DFT results

hexagonal TeZn (P6_3mc, #186), under biaxial strain of +2% in the (0001) plane
functional: PBEsol
average volume per atom: 29 Å³ per atom
lab value: unstrained TeZn (F-43m): volume 28.22 Å³/atom (diffraction)

orthorhombic GePbSi4 (Imm2, #44)
functional: PBEsol
remark: without LO-TO splitting
highest Γ-point phonon frequency: 451 cm⁻¹

rhombohedral CdMg4O5 (R-3m, #166)
functional: MACE-MPA-0 (machine-learned potential)
remark: without LO-TO splitting
highest Γ-point phonon frequency: 574 cm⁻¹

PtPdSe4 (P21/c), +1% uniaxial strain along [001]
functional: HSEsol
calculated bandgap: 0.7 eV

trigonal PtSSe3V (P3m1, #156), under biaxial strain of -0.8% in the (0001) plane
functional: PBE+D3(BJ)
a-axis lattice constant: 3.528 angstrom
c-axis lattice parameter: 10.65 angstrom
crystallographic density Dx: 7.450 g/cm3
mean distance to the closest neighbouring atom: 2.468 angstrom
shortest Pt nearest-neighbour distance: 2.394 angstrom
longest Pt bond length in the first coordination shell: 2.476 angstrom

Pt3PdGe2Si2 (Pm), on the lattice of Pt3NiGe2Si2
functional: SCAN
average DOS within approximately ±0.2 eV of the Fermi level: 0.222 states/eV per atom

monoclinic S4SnW (P2/m, #10)
functional: PBE+D3(BJ)
compression modulus: 41 GPa

TaW6Mo (R-3m)
functional: r²SCAN
average volume per atom: 16 Å³ per atom

Sr2ZrTiO6 (P4/mmm), at 5 GPa
functional: PBE0
calculated bandgap: 4.6 eV

antifluorite Li2Te (Fm-3m)
functional: PET-MAD-S 1.6 (machine-learned potential)
average volume per atom: 23 Å³ per atom
lab value: volume 22.93 Å³/atom (diffraction)

monoclinic Ge3PdRu3Si (Pm, #6)
functional: PBE
average volume per atom: 15 Å³ per atom

tetragonal ClLuO4Y2 (P4/mmm, #123)
functional: PBE
directionally averaged hole effective mass (harmonic mean): 1.165 m_0